DFT results

## monoclinic HfO2 (space group P21/c), (010) surface, 10.4 Å film
HSE06@PBE results
calculated Eg^dir: 3.291 eV
expt.: bulk HfO2 (monoclinic, P21/c): smallest direct gap 5.61 eV (powder, 300 K, diffuse reflectance)

## LiOs2AgO6 (space group R32), C substituting for O (next to 1 Li and 2 Os), 1 in 24
GGA-PBEsol results
substitution energy: 3.48 eV

## tetragonal K3Ta2NbO9 (space group P4/mmm), neutral O vacancy (site 1 of 4), 30-atom supercell, referenced to the pure elements
SevenNet-0 (machine-learned potential) results
defect formation energy: 5.51 eV

## tetragonal RhCuAl4(100) slab (space group I422), slab thickness = 6.0 Å
GGA-PBEsol results
workfunction: 4.36 eV

## orthorhombic CdZn3Sn2O8 (space group Imm2), neutral Sn self-interstitial, 28-atom supercell, referenced to the pure elements
vdW-DF-cx results
remark: doubtful: it includes the strain energy of another functional's geometry
defect formation energy: 3.67 eV

## orthorhombic NbWMo(100) slab (space group Fmm2), slab thickness = 6.4 Å
GGA-PBE results
density of electronic states g(E) within roughly 0.2 eV on either side of the Fermi level: 1.434 states/eV per atom

## InGa3Sb4 (space group R3m), (11-20) surface, 8.9 Å film
GGA-PBE results
E_vac − E_CBM: 3.98 eV

## trigonal NbWS3Te (space group P3m1), neutral W vacancy, simulation box of 24 atoms
LDA results
density of electronic states g(E) within roughly 0.4 eV on either side of the Fermi level: 0.823 states/eV per atom

## trigonal Hf2Zr3TiN6 (space group P3m1), O incorporated on the N sublattice (site 6 of 6), x_O = 16.7%
GGA-PBEsol results
density of electronic states g(E) within roughly 0.4 eV on either side of the Fermi level: 0.349 states/eV per atom

## orthorhombic AlH3(010) slab (space group Pnnm), slab thickness = 7.3 Å
PET-OMAD-S (machine-learned potential) results
remark: doubtful: the cells may differ in a second way, such as a distortion that only some of them made, so their differences needn't come from the stated change
surface energy: 0.27 J/m^2

## orthorhombic Ru2PtNi (space group Pmmm)
optB88-vdW results
formation energy per atom: 0.12 eV atom⁻¹

## orthorhombic TaTi3Si4 (space group Pmmm), neutral H interstitial, simulation box of 32 atoms
GGA-PBEsol results
greatest distance moved by any host atom: 0.334 angstrom

## orthorhombic Ge3Si2C (space group Imm2)
r²SCAN results
formation energy per atom: 0.19 eV atom⁻¹

## orthorhombic ZrRuP(010) slab, slab thickness = 7.7 Å
GGA-PBEsol results
surface energy: 2.62 J/m^2

## SiGe (space group Pmma), (001) surface, 16.6 Å film, hydrogen-capped
HSEsol results
calculated Eg^dir: 1.417 eV

## SnC (space group P63mc), B substituting for C (site 2 of 3), 1 in 24
r2SCAN+D3(BJ) results
remark: doubtful
total spin moment ms of the cell: 0.366 μB
maximum atom-resolved spin moment: 0.067 μB

## orthorhombic HfZr3O8 (space group Pmm2), vanadium incorporated on the Zr sublattice (site 2 of 2), substituted fraction x = 1/6
GGA-PBE results
calculated maximum bandgap in the neighbourhood of the Fermi energy: 2.158 eV
calculated electronic gap between occupied and empty levels: 0.146 eV

## monoclinic BiSb3S3Te3 (space group Cm)
GLLB-SC results
calculated VBM–CBM gap: 0.64 eV

## monoclinic ScTaO4 (space group C2/c)
r²SCAN results
calculated Eg^dir: 4.432 eV

## FeSi-type MnSi(001) slab, slab thickness = 4.5 Å
GGA-PBE results
average nearest-neighbor distance ⟨dNN⟩: 2.359 angstrom
separation of the film's two opposite outermost atomic planes: 3.051 angstrom
shortest interatomic distance: 2.331 angstrom

## MgAu2PbSn2 (space group R3m), Cd substituting for Pb, 1 in 4
GGA-PBEsol results
density of electronic states g(E) within roughly 0.4 eV on either side of the Fermi level: 0.387 states/eV per atom

## orthorhombic Ge3Si(010) slab (space group Imm2), H-passivated thin film, t = 13.1 Å
r²SCAN results
E_vac − E_CBM: 3.67 eV

## FeCo2Ni2 (space group C2/m)
MEAM (force field) results
lowest optical phonon frequency at Γ (imaginary shown as negative): 146.8 1/cm

## monoclinic Pb5S2Se3(110) slab (space group C2/m), slab thickness = 16.4 Å
GGA-PBE results
surface energy: 0.31 J/m^2

## orthorhombic TiSnS4(110) slab (space group Imma), slab thickness = 7.5 Å
HSE results
E_vac − E_CBM: 5.20 eV

## monoclinic Mg5ZnO6(100) slab (space group C2/m), slab thickness = 6.4 Å
LDA results
E_vac − E_CBM: 2.47 eV

## α-SnO (space group P4/nmm), sheet, 3 layers
PBE+D3(BJ) results
calculated VBM–CBM gap: 0.50 eV
expt.: SnO (P4/nmm): optical gap 4.2 eV (nanostructure, 1 layer, electron energy-loss onset)

## tetragonal TiHfCN(110) slab (space group P4/mmm), slab thickness = 11.1 Å
GGA-PBE results
workfunction: 3.07 eV

## Si5CGe4 (space group R3m)
PET-OMAD-S (machine-learned potential) results
elastic stiffness coefficient c44: 44.48 GPa

## Hf2CO (space group R-3m), Ta substituting for Hf, 1 in 14
GGA-PBE results
density of electronic states g(E) within roughly 0.4 eV on either side of the Fermi level: 0.280 states/eV per atom

## monoclinic Sc3InN4 (space group P2/c)
r²SCAN results
In–neighbour distance averaged over the 6 closest atoms: 2.326 angstrom

## rhombohedral Na4PBr (space group R-3m)
GGA-PBEsol results
lattice constant a: 4.893 angstrom
cell length c: 24.51 angstrom